Computed values

Formula	Symmetry	System	measured	Functional	Remark	Result
hexagonal germanium dioxide	-	-1.2% biaxial strain in the (0001) plane	unstrained GeO2 (hexagonal, quartz type, P3121): band gap 6.6 eV	HSE06@PBE	-	computed minimum direct energy gap 5.317 eV
barium iron tantalate (Ba2FeTaO6)	Fm-3m	-	-	LDA	-	computed E_gap 0.00 eV
MoZrSe4	P-6m2	at 6 GPa	-	PBE	-	computed E_gap 0.00 eV
Ge5Si7	P3m1	-	-	MACE-MPA-0 (machine-learned potential)	-	isotropic shear modulus μ (Hill approximation) 47.84 GPa; Young's modulus (Voigt–Reuss–Hill average) 119.8 GPa; C11 145.8 GPa; C12 54.64 GPa; C13 36.94 GPa; C33 178.7 GPa
Al7Co	P-6m2	-	-	PET-OMat-S (machine-learned potential)	-	C44 1.11 GPa; νH 0.438
Ir2Fe2O7	Fd-3m	-	-	PBE+U	-	computed k-mesh bandgap (can be wider than the actual bandgap, values under 0.1 eV given as 0) 0.00 eV
InGa3N4	P3m1	-0.8% uniaxial strain along [0001]	-	PBE	-	hole effective mass mh* harmonically averaged over directions 0.446 mₑ; elastic strain energy 0.774 meV atom⁻¹; uniaxial stress (+ tensile, − compressive) -2.307 GPa
HfZr2CN2	C2/m	-	-	PBE	-	average DOS within approximately ±0.4 eV of the Fermi level 0.273 states/eV per atom
Sn2Cu3Mn3	P4mm	-	-	LDA (VWN)	-	magnetic moment per atom 0.90 μB/atom
TaRuO4	P21/c	-	-	LDA	-	maximum local spin moment 0.000 μ_B
PtNbS2Se2	C2/m	-	-	r2SCAN+rVV10	-	E_form -0.64 eV atom⁻¹
ordered InP0.5As0.5	P-4m2	+4.5% uniaxial strain along [001]	-	RPBE	-	volume per atom 29.1 A^3/atom
ZnMnCaF6	P-31c	-	-	PBE+U	-	volume per atom 14.1 A^3/atom
GaScO3	R3c	at 10 GPa	-	revPBE	-	volume per atom 10.5 A^3/atom
Pb4Hg3InNa8	P-6m2	+3% biaxial strain in the (0001) plane	-	PET-MAD-S 1.6 (machine-learned potential)	-	elastic strain energy 9.664 meV atom⁻¹; mean biaxial stress (tension positive) 1.716 GPa
CoCd2TeO6	Fm-3m	-	-	PBEsol	doubtful: it includes the strain energy of another functional's geometry	E_form -0.78 eV atom⁻¹
Mn3CrTe4	C2/m	-	-	PBE	-	magnetic moment per atom 0.11 μB/atom
Ga3YO6	R3	-	-	RPBE	-	computed minimum direct energy gap 2.902 eV
lanthanum scandate (LaScO3)	P63/mmc	+3% uniaxial strain along [0001], other dimensions held	unstrained LaScO3 (Pnma): static permittivity 30 (298 K)	PBEsol	-	static k value 21.2
ordered GeS0.5Se0.5	Pmn21	-	GeS0.5Se0.5 (alloy, Pnma): smallest direct gap 1.38 eV (polarised absorption and photoreflectance)	r2SCAN	-	computed minimum direct energy gap 1.276 eV
AuBr	-	sheet, +3% uniaxial strain in its plane, at right angles to a shortest lattice vector	-	TPSS	-	elastic strain energy 0.755 meV atom⁻¹; σ2D (uniaxial, tensile positive) 0.197 N/m
beta-brass (CuZn)	Pm-3m	-	-	r2SCAN+rVV10	-	average DOS within approximately ±0.2 eV of the Fermi level 0.235 states/eV per atom; average vF 14.06 10⁵ m/s
ordered Sr0.5Ca0.5Mo0.5W0.5O4	I-4	+3% biaxial strain in the (001) plane	-	PBE	-	a 5.565 angstrom; lattice parameter c 11.55 angstrom; density 4.971 g/cc; average nearest-neighbour interatomic distance 1.921 angstrom; shortest center-to-vertex distance in the Sr coordination polyhedron 2.559 angstrom; distance from strontium to the furthest atom in its first coordination sphere 2.721 angstrom
ordered W0.25Mo0.75	C2/m	-	-	r2SCAN	-	a 9.487 angstrom; length of lattice vector b 4.463 angstrom; lattice parameter c 6.320 angstrom; density 12.42 g/cc; average nearest-neighbour interatomic distance 2.733 angstrom; conventional unit-cell parameter β 109.5 deg